Computed values

crystal  symmetry  observed  method  remark  result
BiGa2P  #122  -  GW (G₀W₀@HSE06)  -  theoretical minimum direct energy gap 0.65 eV; quasiparticle renormalization factor Z at the VBM 0.77; quasiparticle renormalization factor Z at the CBM 0.77
AcCe2K3S6  #12  -  DFT-HSE06  -  theoretical minimum direct energy gap 3.17 eV
B2O12Pb6W  #63  -  r²SCAN+rVV10  -  theoretical minimum direct energy gap 2.64 eV; theoretical band gap with SOC 2.49 eV
Ca2F18Zn7  #2  -  DFT-HSE06  -  theoretical minimum direct energy gap 6.71 eV; theoretical band gap with SOC 6.67 eV
C4H9Li2MoNO9  #12  -  DFT-HSE06  -  theoretical minimum direct energy gap 5.19 eV; theoretical band gap with SOC 5.18 eV
C8H12CuN4O6V2  #14  -  DFT-HSE06  -  theoretical minimum direct energy gap 3.13 eV
LaSe2Tl  #194  -  r²SCAN+rVV10  -  theoretical minimum direct energy gap 2.45 eV; theoretical band gap with SOC 1.83 eV
CdCeRbTe3  #63  -  DFT-HSE06  -  theoretical minimum direct energy gap 2.44 eV
Fr2HfLi2Te4  #21  -  DFT-HSE06  -  theoretical minimum direct energy gap 2.74 eV; theoretical band gap with SOC 2.52 eV; theoretical minimum direct band gap with spin-orbit coupling 2.70 eV
Ag2F9Rb3  #164  -  DFT-HSE06  -  theoretical minimum direct energy gap 2.85 eV
Cl2F2FeTl2  #12  -  DFT-HSE06  -  theoretical minimum direct energy gap 3.48 eV; theoretical band gap with SOC 3.23 eV
Ba2O4V  #139  -  DFT-HSE06  -  theoretical minimum direct energy gap 2.85 eV
Mg2PaOsO8  Cmmm  -  DFT-r2SCAN  -  theoretical minimum direct energy gap 0.50 eV; theoretical band gap with SOC 0.29 eV
F6Na4Pb  #63  -  DFT-HSE06  -  theoretical minimum direct energy gap 6.43 eV; theoretical band gap with SOC 5.64 eV; theoretical minimum direct band gap with spin-orbit coupling 5.86 eV
OSb2Te2  #12  -  r²SCAN+rVV10  -  theoretical minimum direct energy gap 0.29 eV; theoretical band gap with SOC 0.16 eV
MgO6Si2Sr  #15  -  DFT-HSE06  -  theoretical minimum direct energy gap 6.25 eV; theoretical band gap with SOC 6.22 eV
MgNb2O6  #12  MgNb2O6 (Pbcn): optical gap = 4.2 eV (single crystal, 15 K, optical absorption edge)  DFT-HSE06  -  theoretical minimum direct energy gap 5.51 eV; theoretical band gap with SOC 5.50 eV
Cl6PaSn  #148  -  DFT-HSE06  -  theoretical minimum direct energy gap 3.10 eV
Cl6NaRb2Tm  #225  -  GW (G₀W₀@r²SCAN)  4f levels left out  theoretical minimum direct energy gap 8.33 eV; quasiparticle renormalization factor Z at the VBM 0.81; quasiparticle renormalization factor Z at the CBM 0.87
CaCoF6Li  #15  -  r²SCAN+U  -  theoretical minimum direct energy gap 2.49 eV
Y3CrS6  Pnnm  -  DFT-HSE06  -  theoretical minimum direct energy gap 1.30 eV
F6Fr2PbRb  #225  -  DFT-HSE06  -  theoretical minimum direct energy gap 1.53 eV; theoretical band gap with SOC 1.43 eV
FO3SeY  #11  -  GW (G₀W₀@r²SCAN)  -  theoretical minimum direct energy gap 7.16 eV; quasiparticle renormalization factor Z at the VBM 0.80; quasiparticle renormalization factor Z at the CBM 0.84; theoretical band gap with SOC 7.02 eV; theoretical minimum direct band gap with spin-orbit coupling 7.15 eV
AgBr6FeRb2  #225  -  DFT-HSE06  -  theoretical minimum direct energy gap 1.60 eV
MoNa2O6W  #14  -  DFT-HSE06  -  theoretical minimum direct energy gap 0.60 eV
AuI4O12Tl  #5  -  DFT-HSE06  -  theoretical minimum direct energy gap 3.20 eV; theoretical band gap with SOC 3.22 eV; theoretical minimum direct band gap with spin-orbit coupling 3.26 eV
Tl2TbHoS4  P2/m  -  DFT-HSE06  4f levels left out  theoretical minimum direct energy gap 2.35 eV; theoretical band gap with SOC 1.89 eV; theoretical minimum direct band gap with spin-orbit coupling 2.32 eV
BaLaCdNbO6  P1  -  DFT-HSE06  -  theoretical minimum direct energy gap 4.76 eV; theoretical band gap with SOC 4.66 eV
Ca3Na2NpO6  #12  -  DFT-HSE06  -  theoretical minimum direct energy gap 3.80 eV
Br5ClHfTl2  #107  -  DFT-HSE06  -  theoretical minimum direct energy gap 4.09 eV; theoretical band gap with SOC 3.93 eV; theoretical minimum direct band gap with spin-orbit coupling 3.95 eV
AgAlAs2Rb2  #72  -  DFT-HSE06  -  theoretical minimum direct energy gap 1.43 eV; theoretical band gap with SOC 1.37 eV
NaOH·4H2O  #5  -  r²SCAN+rVV10  -  theoretical minimum direct energy gap 5.34 eV